When Sn3Ge2C [P3m1] (-3.6% biaxial strain in the (0001) plane) is calculated with optB88-vdW, the density of states within about 0.2 eV of the Fermi level is 0.296 states/eV per atom, the energy relative to the unstrained cell is 25.46 meV/atom and the mean in-plane stress, positive in tension is -4.919 GPa.

When NiAs2 [Fm-3m] (uniaxial [110] strain of +0.5%) is calculated with GGA-PBEsol, the density of states within about 0.2 eV of the Fermi level is 0.298 states/eV per atom, the mean Fermi velocity is 5.507 10⁵ m/s, the energy relative to the unstrained cell is 0.110 meV/atom and the uniaxial stress, positive in tension is 0.420 GPa.

When Zn4SSe2Te [P3m1] (+2.4% equibiaxial strain in (0001)) is calculated with Stillinger-Weber (force field), the energy relative to the unstrained cell is 14.14 meV/atom and the mean in-plane stress, positive in tension is 3.832 GPa.

We ran PET-OMat-S (machine-learned potential) on GeHf2N4 [Pm] and found that its volume is 15.4 Å³/atom.

When InY2N3 [I4/mmm] is calculated with PET-OMAD-S (machine-learned potential), the energy of formation is -1.19 eV/atom.

When CuIn2 [Fm-3m] is calculated with GGA-PBE, the volume is 21.7 Å³/atom.

In experiments on unstrained OsMo3 (Pm-3n), the volume is 15.33 Å³/atom (diffraction). When A15 OsMo3 (+2.4% equibiaxial strain in (001)) is calculated with PET-OMat-S (machine-learned potential), the volume is 16.0 Å³/atom.

We ran PBE0@PBE on Ga2AlInO6 [R3] (uniaxial [1-100] strain of +1%) and found that its theoretical band gap is 4.61 eV.

When an atomically thin sheet of BiSbTe3 is calculated with PET-OMat-S (machine-learned potential), the mean in-plane Young's modulus of the sheet is 45.22 N/m.

When Co6WTa [P4/mmm] (uniaxial [110] strain of -2.4%) is calculated with GGA-PBE, the volume is 11.7 Å³/atom.

When NbVLi2O6 [R-3] is calculated with PBE0, the theoretical smallest direct gap is 3.294 eV.

When Al7P6As [R3m] is calculated with GGA-PBEsol, the theoretical band gap is 1.14 eV.

When Nb2AlLiO6 [Pmm2] (pressurized to 8 GPa) is calculated with rSCAN, the density of states within about 0.2 eV of the Fermi level is 0.321 states/eV per atom.

In experiments on unstrained TiBaO3 (Pm-3m), the band gap is 3.41 eV (thermal gap from high-temperature equilibrium conductivity (above 600 C), conductivity minimum vs PO2). When cubic perovskite TiBaO3 (+2% (001) biaxial strain, out-of-plane dimension fixed) is calculated with B3LYP, the theoretical smallest direct gap is 3.333 eV.

Experiment gives MgSiO3 (orthoenstatite, Pbca) a formation enthalpy of -1546 kJ/mol (298 K). When MgSiO3 [C2/m] is calculated with optB88-vdW (remark: doubtful: it includes the strain energy of another functional's geometry), the energy of formation is -3.07 eV/atom.

When Na3AsTe4 [I-42m] (at 3 GPa) is calculated with SCAN, the theoretical band gap is 0.00 eV.